DFT results

## PbGe9 (space group Imm2)
GFN1-xTB (tight binding) results
cell volume per atom: 25.7 A^3/atom

## α-anhydrous magnesium chloride (space group R-3m), ε_biax = +1% in the (0001) plane
PET-OMat-S+D3(BJ) (machine-learned potential) results
strain energy Es: 1.137 meV/atom
average in-plane normal stress (+ tensile, − compressive): 0.816 GPa

## CuPt-ordered InGaAs2 (space group R3m)
MACE-MPA-0 (machine-learned potential) results
structural energy difference relative to the P3m1 form: 5.48 meV/atom

## alpha-manganese monotelluride (space group P63/mmc), -0.5% axial strain in the [1-100] direction
MACE-MPA-0 (machine-learned potential) results
cell volume per atom: 23.9 A^3/atom
lab value: unstrained MnTe (P63/mmc): volume = 25.70 Å³/atom (300 K, diffraction)

## Ga2AlBAs4 (space group P3m1), -4.5% uniaxial strain along [1-100]
DFT-PBEsol results
remark: without LO-TO splitting
highest optical phonon frequency at Γ: 600 cm^-1

## orthorhombic barium metatitanate
DFT-r2SCAN results
remark: doubtful: it includes the strain energy of another functional's geometry
structural energy difference relative to the P4mm form: -0.80 meV/atom

## Al6WTa (space group P4/mmm)
PET-MAD-S 1.6 (machine-learned potential) results
bulk modulus K: 137 GPa

## lutetium orthotantalate (space group P-4m2)
DFT-r2SCAN results
remark: doubtful: it includes the strain energy of another functional's geometry
E_form: -3.44 eV atom⁻¹

## CdMgTe2 (space group R3m), ε_biax = -0.75% in the (0001) plane
DFT-PBEsol results
effective mass of electrons: 0.11 m_0

## SnTiSe4 (space group Imma)
PBE+rVV10L results
E_form: -0.68 eV atom⁻¹

## Sn3ZnO4 (space group P4mm)
LAK results
hole effective mass (harmonic mean over directions): 0.784 m_0

## TiZrN2 (space group P-6m2)
PET-OMat-S (machine-learned potential) results
cell volume per atom: 10.9 A^3/atom

## Sn2CuAu (space group P-31m), +2.4% axial strain in the [1-100] direction
DFT-PBE results
calculated energy band gap: 0.00 eV

## FeNi (space group Pmmn), ε_biax = -2% in the (001) plane
PET-OMat-S (machine-learned potential) results
cell volume per atom: 11.0 A^3/atom
lab value: unstrained FeNi (P4/mmm): volume = 11.49 Å³/atom (diffraction)

## ScYSi2O7 (space group C2), ε_biax = -0.8% in the (100) plane
PET-OMAD-S (machine-learned potential) results
cell volume per atom: 12.0 A^3/atom

## orthorhombic magnesium silicon nitride, ε_biax = +1% in the (010) plane
DFT-PBEsol results
calculated energy band gap: 3.94 eV
lab value: unstrained MgSiN2 (wurtzite-type superstructure, orthorhombic, Pna21): band gap = 5.6 eV (powder, X-ray absorption and emission spectroscopy)

## CrZrCN (space group P4/mmm)
DFT-PBE results
net spin moment: 0.54 μB per atom

## zinc-blende gallium monoarsenide, +3% [110]/[001] shear strain
GW (G0W0 from PBE) results
calculated energy band gap: 0.85 eV
lab value: unstrained GaAs (F-43m): band gap = 1.42 eV (300 K, bulk)

## copper (space group Fm-3m)
DFT (LDA) results
near-Fermi-level density of states (DOS, window half-width ≈ 0.2 eV): 0.295 states/eV per atom
average Fermi velocity: 10.99 10⁵ m/s
Voigt–Reuss–Hill shear modulus: 71.02 GPa
E_Hill: 190.5 GPa
C11: 248.7 GPa
C12: 175.5 GPa
lab value: shear modulus = 48.3 GPa (293 K, isotropic aggregate), Young's modulus = 125 GPa (fcc, 298 K), C11 = 168.4 GPa (single crystal, 300 K), C12 = 123 GPa (fcc, single crystal, 298 K)

## rock-salt germanium carbide (space group Fm-3m)
PBE+D3(BJ) results
near-Fermi-level density of states (DOS, window half-width ≈ 0.2 eV): 0.415 states/eV per atom
average Fermi velocity: 6.842 10⁵ m/s
structural energy difference relative to the P63/mmc form: 284.2 meV/atom

## SnHf2O6 (space group Immm)
DFT-r2SCAN results
lowest q = 0 optical phonon frequency ν_opt (minus sign if imaginary): -186.6 cm^-1

## B2 CoFe (space group Pm-3m)
DFT-PBEsol results
cell volume per atom: 11.0 A^3/atom
lab value: volume = 11.66 Å³/atom (diffraction)

## MgZn4O5 (space group I-4m2), at 7.5 GPa
DFT-r2SCAN results
effective mass of electrons: 0.24 m_0

## beta-quartz silicon(IV) oxide
DFT-HSE06 results
calculated energy band gap: 7.45 eV
lab value: SiO2 (amorphous): band gap = 9.3 eV (photoconductivity)